First-principles data

Formula	Space group	Case	Theory	Remark	Result	measured
Al1 Pd2 Pt1	P4/mmm, tetragonal	-	r2SCAN-L	-	density of states within about 0.2 eV of the Fermi level 0.804 states/eV per atom; mean Fermi velocity 3.613 10⁵ m/s	-
Au1 Hf4 Ir1	P4/mmm, tetragonal	+1% uniaxial strain along [001]	r2SCAN meta-GGA	-	calculated band gap 0.0 eV	-
Ag1 Cd1 Cu1 Si1 Te4	I-4, tetragonal	-	DFT (PBEsol)	-	lowest optical phonon at the zone centre (negative if imaginary) 32.75 cm⁻¹	-
Nb1 O4 Sb1	I41/a, tetragonal	-	MS-B86bl	-	calculated band gap 2.1 eV	Nb1 O4 Sb1 (Pna21): band gap = 3.1 eV (powder)
Br1 O6 Pt1 Rb1	P312, trigonal	on the lattice of RbPtO6I	DFT (PBEsol)	-	lowest optical phonon at the zone centre (negative if imaginary) 60.36 cm⁻¹	-
Mn1 O6 Sr2 Zr1	Fm-3m, cubic	-	HSE06 hybrid DFT	not the ground state; without LO-TO splitting	highest zone-center phonon frequency 846 cm⁻¹	-
S1 Sb3 Sc4	Cmmm, orthorhombic	-	MACE-MPA-0 (machine-learned potential)	-	formation energy -1.1 eV per atom	-
Al1 Nb1 O4	F-43m, cubic	-	HSE06 hybrid DFT	doubtful: it includes the strain energy of another functional's geometry	energy relative to the C2/m structure 44.19 meV/atom	-
B2 Ba1 Ge1 O6	R-3, rhombohedral	-1.5% uniaxial strain along [0001]	r2SCAN meta-GGA	-	static dielectric constant 10	-
Ba2 Ge1 O4	I4/mmm, tetragonal	on the lattice of Ba2SnO4	HSE06 hybrid DFT	-	calculated band gap 3.6 eV	-
C3 Nb2 Ti2	I4/mmm, tetragonal	-	DFT (PBEsol)	-	bulk modulus 243 GPa	-
Bi1 Ca2 Cl1	R-3m, rhombohedral	-	HSE06 hybrid DFT	-	calculated band gap 1.0 eV	-
MgZn2Ge3	Cmmm	-	DFT (PBEsol)	-	formation energy 0.1 eV per atom	-
ordered Zr0.75Ti0.25S2	R-3m, rhombohedral	at 2 GPa	HSE06+D3(BJ)	-	calculated band gap 1.0 eV	-
ordered Ba2MgSb1.5As0.5	Cm, monoclinic	-	WC	-	hole mass (harmonic mean over directions) 0.353 m_e	-
ordered ZnS0.25Se0.75	Cm, monoclinic	-1.5% biaxial strain in the (001) plane	DFT (PBEsol)	-	volume 21 Å³ per atom	-
ordered SnSe1.25S0.75	Cm, monoclinic	-	MACE-MPA-0 (machine-learned potential)	-	formation energy -0.4 eV per atom	-
ordered Hf0.5Ti1.5P	I4mm, tetragonal	-	MACE-MPA-0 (machine-learned potential)	-	volume 15 Å³ per atom	-
Li1 Pd2 Pt1	P4/mmm, tetragonal	-	PET-MAD-S 1.6 (machine-learned potential)	-	lowest optical phonon at the zone centre (negative if imaginary) 124.6 cm⁻¹	-
Ge3 O4 Zn1	Pmm2, orthorhombic	-	r2SCAN meta-GGA	-	mean electron effective mass 0.64 electron masses	-
ordered Sn0.875Ge0.125	Cm, monoclinic	-	DFT (PBEsol)	-	volume 33 Å³ per atom	-
ordered AlP0.5As0.25Sb0.25	P-4m2, tetragonal	-	DFT (PBEsol)	-	bulk modulus 73 GPa	-
C1 Ge13	I-4m2, tetragonal	-1% biaxial strain in the (001) plane	r2SCAN+SOC	-	density of states within about 0.4 eV of the Fermi level 0.070 states/eV per atom	-
Ti2Au3Ag	P4mm	-	DFT-LDA	-	net magnetic moment 0.0 μB per atom	-
smithsonite (ZnCO3)	R-3c, rhombohedral	-3% biaxial strain in the (11-20) plane, other dimensions held	PBE0	-	calculated band gap 6.6 eV	-
Co3 V2	Immm, orthorhombic	at 12 GPa	DFT (PBEsol)	-	volume 11 Å³ per atom	-
Hg2 S4 Se3 Zn5	R3m, rhombohedral	-	r2SCAN meta-GGA	doubtful: the gap is so narrow that the bands may be inverted	mean electron effective mass 0.10 electron masses	-
Cd1 Se1	Fm-3m, cubic	+2.4% biaxial strain in the (110) plane, other dimensions held	DFT (PBEsol)	-	density of states within about 0.2 eV of the Fermi level 0.317 states/eV per atom; mean Fermi velocity 3.992 10⁵ m/s; energy relative to the unstrained cell 11.93 meV/atom; mean in-plane stress, positive in tension 3.385 GPa	-
In3 P2 Sb1	P-4m2, tetragonal	-	r2SCAN meta-GGA	without LO-TO splitting	highest zone-center phonon frequency 312 cm⁻¹	In3 P2 Sb1 (alloy, F-43m): highest zone-centre phonon = 295 cm⁻¹ (film, room-temperature Raman scattering)
S2 Sn1	Pna21, orthorhombic	-	HSE06 hybrid DFT	-	calculated smallest direct gap 2.864 eV	S2 Sn1 (CdI2 type (C6), P-3m1): smallest direct gap = 2.88 eV (direct transition, optical absorption)
ordered Ga0.5Al0.5N	R3m, rhombohedral	+2% biaxial strain in the (10-10) plane, other dimensions held	DFT (PBEsol)	-	static dielectric constant 10	-
Ga1 In1 Se6 Zn3	R3m, rhombohedral	-	PET-OMAD-S+D3(BJ) (machine-learned potential)	without LO-TO splitting	highest zone-center phonon frequency 271 cm⁻¹	-